tetragonal InLuO8V2 (I-4m2) was studied in r2SCAN, where its density equals 5.760 g/cm³, its mean distance to the nearest neighbour equals 1.789 Å, its lattice constant a equals 6.925 Å, its lattice constant c equals 6.248 Å, its mean distance from Lu to its 8 nearest neighbours equals 2.313 Å and its mean distance from In to its 8 nearest neighbours equals 2.312 Å. monoclinic As2GeSb2SiZn2 (C2) was studied in PBE0, where its volume equals 25.0 Å³/atom. tetragonal Ag2HgSe4Sn (I-42m) was studied in PBEsol (remark: without LO-TO splitting), where its highest zone-center phonon equals 220 cm-1. Within r2SCAN, rhombohedral Hg3Te4Zn (R3m) is found to have a lowest optical phonon at the zone centre (negative if imaginary) of 17.83 cm⁻¹. rhombohedral CoFe3Nb2 (R-3m) was studied in AM05, where its density of states within about 0.2 eV of the Fermi level equals 1.250 states/eV per atom, its spin polarisation near the Fermi level equals 12.29 % and its largest spin moment on one atom equals 0.980 μB. monoclinic CHf5Zr (Cm) was studied in AM05 (remark: doubtful: it includes the strain energy of another functional's geometry), where its formation energy equals -0.24 eV/atom. half-Heusler TiIrSb (F-43m) (at 2 GPa) was studied in HSE06, where its computed band gap equals 1.71 eV. Experimentally, TiIrSb (F-43m) at ambient pressure has an optical gap of 2.4 eV (diffuse reflectance). tetragonal S2SnSr (P4/mmm) was studied in HSE06, where its elastic constant C13 equals 19.47 GPa, its elastic constant C33 equals 127.2 GPa, its elastic constant C44 equals 19.27 GPa, its Poisson's ratio (Hill average) equals 0.263, its longitudinal speed of sound in a polycrystal equals 4.731 km/s and its transverse speed of sound in a polycrystal equals 2.683 km/s.